DFT results

Calculations on ordered Ba0.5Sr0.5Cl2 (P4/mmm) with DFT-PBEsol yield a cell volume per atom of 30 A^3/atom.
When HfRh3 (Pm-3m) is measured, the volume is 14.96 Å³/atom (diffraction). Calculations on Cu3Au-type HfRh3 with DFT-PBE yield a cell volume per atom of 15 A^3/atom.
With DFT-PBEsol, we obtain for In5PAsSb3 (R3m) a cell volume per atom of 31 A^3/atom.
With DFT-PBE, we obtain for K4AgAuBi2 (C2/m) a cell volume per atom of 37 A^3/atom.
With MACE-MPA-0 (machine-learned potential), we obtain for VHfZrNbO8 (I-4) a cell volume per atom of 11 A^3/atom.
Measurements on Pd (Fm-3m) find a volume of 14.71 Å³/atom (diffraction). Calculations on palladium with DFT-PBEsol yield a cell volume per atom of 14 A^3/atom.
With PET-OMat-S (machine-learned potential), we obtain for Ni3Ga (Pm-3m) a cell volume per atom of 11 A^3/atom.
Calculations on ordered Mg0.5Cd0.5Se (P3m1) with PET-OMAD-S (machine-learned potential) yield a cell volume per atom of 27 A^3/atom.